DFT results

formula  symmetry  system  theory  remark  result  experiment
BaPbZr2O6  #8  -  DFT (PBE)  -  ΔE relative to Amm2 0.01 meV per atom  -
ZnSiN2  #14  -  DFT (PBE)  doubtful  E_form -0.69 eV per atom  -
AlB3N2P2  #160  -  MACE-MPA-0 (machine-learned potential)  -  E_form -0.51 eV per atom  -
CsCl-type LiAu  Pm-3m  -  DFT (PBE)  -  volume per atom 15.2 Å³/atom  -
Fe5Co4Pd  #123  -  EAM (force field)  doubtful: it relaxed to a cell whose proportions differ from the given one's by over 8%  volume per atom 11.7 Å³/atom  -
Ge2Sb2Te5  #8  (100) in-plane biaxial strain of +3.6%, no out-of-plane cell relaxation  HSE03  -  calculated energy band gap 0.00 eV  unstrained Ge2Sb2Te5 (hexagonal): optical gap 0.5 eV (indirect, r = 2, approximate, Tauc plot)
PtAg2Cu3  #99  -  EAM (force field)  doubtful: it relaxed to a cell whose proportions differ from the given one's by over 8%  volume per atom 14.1 Å³/atom  -
In2GeSiO7  Cm  -  DFT (PBE)  -  calculated energy band gap 2.26 eV  -
theta-Al2O3  -  -  PET-MAD-S 1.6 (machine-learned potential)  -  volume per atom 9.4 Å³/atom  volume 9.37 Å³/atom (diffraction)
Ni2InSb  Fm-3m  at 4 GPa  r2SCAN meta-GGA  -  calculated energy band gap 0.00 eV  -
Ti3ReS7Te  #156  -  rVV10  -  theoretical density 4.717 g cm⁻³; avg. NN distance r_NN 2.479 Å; unit cell dimension a 3.375 Å; c 24.33 Å; average Ti-site bond length (6 nearest neighbors) 2.464 Å  -
BaNCSCl  #11  +3% [010] uniaxial strain  DFT (PBEsol)  -  energy difference ΔE with respect to the unstrained lattice 1.891 meV per atom; uniaxial stress (tension positive) 0.928 GPa  -
C  Fd-3m  -1.5% biaxial strain in the (001) plane  r2SCAN+D3(BJ)-ATM  -  volume per atom 5.5 Å³/atom  unstrained C (Fd-3m): volume 5.67 Å³/atom (diffraction)
CuAu-ordered In0.5Ga0.5Sb  #115  -  DFT (PBEsol)  -  lowest Γ-point phonon frequency excluding acoustic modes (imaginary reported as negative) 41.65 cm^-1  -
Ba2ZrPbO6  #123  -  DFT (PBEsol)  -  calculated energy band gap 0.56 eV  -
BaMnAsCl  #8  +1.2% biaxial strain parallel to (001)  rev-vdW-DF2  -  d_max from As to its first coordination shell 2.634 Å; strain component in the direction normal to (001) -0.999 %  -
TaNbO5  #6  +1% [001] uniaxial strain  DFT (PBEsol)  doubtful  direction-averaged hole mass m_h (harmonic mean) 2.064 m_e  -
ordered Hf0.5Zr0.5O2  #31  at a pressure of 20 GPa  r2SCAN meta-GGA  -  calculated smallest valence-to-conduction band gap at the same k-point 4.861 eV  -
MgO  Fm-3m  -  DFT (PBE)  -  theoretical density 3.495 g cm⁻³; avg. NN distance r_NN 2.123 Å; unit cell dimension a 4.247 Å; average Mg-site bond length (6 nearest neighbors) 2.123 Å  density 3570 kg/m³ (323 to 373 K), a = 4.212 Å (powder, 298 K, fine-grained sample, X-ray camera)
LuAg2GaO4  #2  P-1-ordered  r2SCAN meta-GGA  -  direction-averaged hole mass m_h (harmonic mean) 1.360 m_e  -
NaVSe2  #166  -  DFT (PBEsol)  -  D(E) averaged from about 0.2 eV below to about 0.2 eV above E_F 1.098 states/eV per atom; average v_F 0.907 10⁵ m/s; spin polarisation in the vicinity of the Fermi level 100 %; maximum site-projected spin moment 1.923 Bohr magnetons  -
InBN2  #115  -  DFT (PBEsol)  -  unit cell dimension a 2.919 Å; c 4.654 Å; theoretical density 6.435 g cm⁻³; avg. NN distance r_NN 1.776 Å  -
Pb2O3  P21/c  +2.4% uniaxial strain along [100]  HSEsol  -  calculated energy band gap 1.91 eV  -
ReSSe  #160  -  optB88-vdW  -  D(E) averaged from about 0.2 eV below to about 0.2 eV above E_F 0.939 states/eV per atom; average v_F 2.531 10⁵ m/s  -